DFT results

compound & space group & case & experiment & method & remark & result \\
\hline
wolframite-type NiMoO4 & P2/c & Rh substituting for Mo, 1 in 8 & - & GGA-PBEsol & not the ground state; doubtful: it includes the strain energy of another functional's geometry & substitutional energy 5.58 eV \\
YHfN2 & R-3m & (11-20) surface, 9.8 Å film & - & r²SCAN & doubtful & D(E) averaged from about 0.2 eV below to about 0.2 eV above E$_{F}$ 0.374 states/eV per atom \\
monoclinic Sn$_{2}$GeSe$_{6}$ & C2/m, monoclinic & - & - & r²SCAN & doubtful: it includes the strain energy of another functional's geometry & formation energy -0.33 eV per atom \\
triclinic bismuth sulfide (Bi$_{2}$S$_{3}$) & P$\bar{1}$, triclinic & - & Bi2S3 (Pnma): band gap = 1.3 eV (direct) & OFR2 & - & calculated largest spacing between adjacent energy levels near the Fermi level 0.763 eV; calculated electronic gap between occupied and empty levels 0.763 eV \\
hexagonal Pt$_{2}$B & P6$_{3}$/mmc, hexagonal & substitutional Sb impurity at the Pt site, 1 of 16 replaced & - & HSE06 & doubtful: it includes the strain energy of another functional's geometry & substitutional energy 0.41 eV \\
Mg4ZrAg5 & P4/mmm & (110) surface, 6.8 Å film & - & r²SCAN & doubtful & D(E) averaged from about 0.2 eV below to about 0.2 eV above E$_{F}$ 0.479 states/eV per atom \\
TiNb2Ru3 & P4/mmm & - & - & HISS & - & calculated energy gap 0.00 eV \\
monoclinic ordered Ba$_{0.2}$Sr$_{0.8}$O & C2/m, monoclinic & (010) surface plane, 5.5 Å thick film & - & HSE06 & - & ionisation energy 3.46 eV \\
tetragonal Ta$_{3}$Cu$_{2}$ & I4/mmm, tetragonal & neutral Cu vacancy, supercell of 25 atoms & - & SG4 & - & D(E) averaged from about 0.4 eV below to about 0.4 eV above E$_{F}$ 0.600 states/eV per atom \\
La2Ag3CuSn4 & P-4m2 & neutral Ag-on-Sn antisite (site 2 of 3), 30-atom cell & - & r2SCAN+SOC & - & D(E) averaged from about 0.4 eV below to about 0.4 eV above E$_{F}$ 0.371 states/eV per atom \\
InGaSn2 & P4/mmm & Cd substituting for Ga, 1 in 8 & - & HSE06 & doubtful: the cells may differ in a second way, such as a distortion that only some of them made, so their differences needn't come from the stated change & D(E) averaged from about 0.4 eV below to about 0.4 eV above E$_{F}$ 0.428 states/eV per atom \\
Cu2Ti3O8 & C2/m & - & - & WC & not the ground state; doubtful: the run may have ended in a false, metastable or unconverged electronic or spin state & largest on-site spin moment 0.021 Bohr magnetons \\
monoclinic CaTlI$_{3}$ & P2$_{1}$/m, monoclinic & two-dimensional crystal, 4 layers thick & - & rVV10 & - & ionisation energy 5.95 eV \\
InGa5P6 & Pmm2 & - & - & PET-MAD-S 1.6 (machine-learned potential) & - & formation energy -0.48 eV per atom \\
hexagonal HfZrAsP & P6$_{3}$mc, hexagonal & - & - & optB88-vdW & - & D(E) averaged from about 0.4 eV below to about 0.4 eV above E$_{F}$ 0.279 states/eV per atom \\
MgMnBi2S4Br2 & C2/m & (110) surface, 11.1 Å film & - & r2SCAN+rVV10 & not the ground state & calculated energy gap 1.53 eV \\
Li2SrSnSe4 & I-42m & (100) surface, 7.0 Å film & - & r2SCAN+SOC & - & calculated energy gap 2.59 eV \\
tetragonal In$_{2}$CuMnS$_{4}$ & I$\bar{4}$2m, tetragonal & neutral S vacancy, supercell of 32 atoms & - & HISS & - & net spin magnetisation per cell 18 Bohr magnetons; largest on-site spin moment 4.488 Bohr magnetons \\
hexagonal YNbN$_{2}$ & P6$_{3}$/mmc, hexagonal & substitutional Zr impurity at the Nb site, 1 of 8 replaced & - & r²SCAN & - & D(E) averaged from about 0.4 eV below to about 0.4 eV above E$_{F}$ 0.130 states/eV per atom \\
tetragonal FePtPdCu & I$\bar{4}$m2, tetragonal & neutral Pd antisite on the Pt site, supercell of 32 atoms & - & mBEEF & - & D(E) averaged from about 0.4 eV below to about 0.4 eV above E$_{F}$ 0.430 states/eV per atom; electron spin polarization in an energy window around E$_{F}$ -39.47 %; net spin magnetisation per cell 31.85 Bohr magnetons; largest on-site spin moment 3.419 Bohr magnetons \\
monoclinic Nb$_{3}$Co$_{4}$Ag & C2/m, monoclinic & - & - & r²SCAN & - & D(E) averaged from about 0.4 eV below to about 0.4 eV above E$_{F}$ 0.565 states/eV per atom; electron spin polarization in an energy window around E$_{F}$ 49.56 %; largest on-site spin moment 1.495 Bohr magnetons \\
Ti5Ge3N & P63/mcm & C substituting for N, 1 in 4 & - & HSE06 & doubtful: it includes the strain energy of another functional's geometry & substitutional energy 1.67 eV \\
hexagonal Nb$_{4}$AuSiC$_{2}$ & P$\bar{6}$m2, hexagonal & neutral Si antisite on the C site, supercell of 32 atoms & - & HISS & - & D(E) averaged from about 0.4 eV below to about 0.4 eV above E$_{F}$ 0.374 states/eV per atom \\
trigonal InSiTe$_{3}$ & P$\bar{3}$1m, trigonal & substitutional Fe impurity at the In site, 1 of 6 replaced & - & LDA & doubtful: the moment doesn't fit the electron count, so bands are partly filled on this k-mesh & net spin magnetisation per cell 3.642 Bohr magnetons; largest on-site spin moment 2.964 Bohr magnetons \\
orthorhombic Ti$_{3}$WMo$_{2}$B$_{4}$ & Amm2, orthorhombic & neutral B vacancy (site 1 of 3), 30-atom simulation cell, with respect to the elemental phases & - & r2SCAN+SOC & - & ΔE$_{f}$ 2.93 eV \\
rhombohedral BaRhCu$_{2}$ & R3m, rhombohedral & - & - & r²SCAN & - & lattice parameter a 4.320 Å; cell parameter along the c axis 16.17 Å; crystallographic density D$_{x}$ 7.004 g cm⁻³; mean NN distance 2.613 Å; shortest interatomic distance 2.502 Å \\
orthorhombic Ca$_{5}$TaN$_{4}$F$_{2}$ & Amm2, orthorhombic & neutral N self-interstitial, 36-atom simulation cell, with respect to the elemental phases & - & PET-MAD-S 1.6 (machine-learned potential) & - & ΔE$_{f}$ -2.61 eV \\
orthorhombic HMnOCl & Cmc2$_{1}$, orthorhombic & substitutional Fe impurity at the Mn site, 1 of 8 replaced & - & GGA-PBEsol & doubtful & calculated largest spacing between adjacent energy levels near the Fermi level 0.883 eV \\
monoclinic lutetium pyrosilicate (Lu$_{2}$Si$_{2}$O$_{7}$) & C2/m, monoclinic & substitutional Ba impurity at the Lu site, 1 of 6 replaced & undoped Lu2Si2O7 (C2/m): optical gap = 7.15 eV (10 K, exciton peak in synchrotron VUV luminescence excitation) & r²SCAN & - & calculated largest spacing between adjacent energy levels near the Fermi level 5.255 eV; calculated electronic gap between occupied and empty levels 0.000 eV \\
tetragonal Hf$_{2}$Pt$_{2}$AlSb & I$\bar{4}$2d, tetragonal & (110) surface plane, 4.4 Å thick film & - & r²SCAN & - & mean NN distance 2.579 Å; slab thickness between the outermost nuclei 2.781 Å; shortest interatomic distance 2.495 Å \\
4H-niobium diselenide & P$\bar{6}$m2, hexagonal & substitutional Sn impurity at the Nb site (site 1 of 3), 1 of 16 replaced & - & r2SCAN+D3(BJ) & doubtful: the cells may differ in a second way, such as a distortion that only some of them made, so their differences needn't come from the stated change & substitutional energy 3.51 eV \\
orthorhombic In$_{3}$GaAlSb$_{5}$ & Imm2, orthorhombic & - & - & r²SCAN & - & formation energy -0.23 eV per atom \\